DFT-r2SCAN predicts that monoclinic Ba2 Cu3 O7 Pb1 Y1 (Cm, monoclinic) has a volume per atom of 15 Å3/atom.
DFT-r2SCAN gives tetragonal strontium lanthanum manganese germanide SrLa<sub>2</sub>Mn<sub>6</sub>Ge<sub>6</sub> (I4/mmm, tetragonal) a volume per atom of 20 Å3/atom.
r2SCAN+U gives trigonal rubidium lithium vanadium fluoride Rb<sub>3</sub>Li<sub>2</sub>VF<sub>8</sub> (P-3m1, trigonal) a volume per atom of 16 Å3/atom.
DFT-r2SCAN gives tetragonal Co<sub>3</sub>Pt<sub>12</sub>Cu intermetallic (P4/mmm, tetragonal) a volume per atom of 14 Å3/atom.
DFT-r2SCAN gives trigonal C1 In1 N1 Sc3 (P-3m1, trigonal) a volume per atom of 16 Å3/atom.
DFT-r2SCAN gives monoclinic Fe<sub>8</sub>Co<sub>2</sub>Rh intermetallic (C2/m, monoclinic) a volume per atom of 12 Å3/atom.
DFT-r2SCAN predicts that orthorhombic Sc<sub>3</sub>RhZn intermetallic (Cmcm, orthorhombic) has a volume per atom of 19 Å3/atom.
r2SCAN+U+rVV10 predicts that geminite (CuHAsO<sub>4</sub>·H<sub>2</sub>O) has a volume per atom of 10 Å3/atom. Experimentally, CuHAsO4·H2O (P-1) has a volume of 10.14 Å³/atom (diffraction).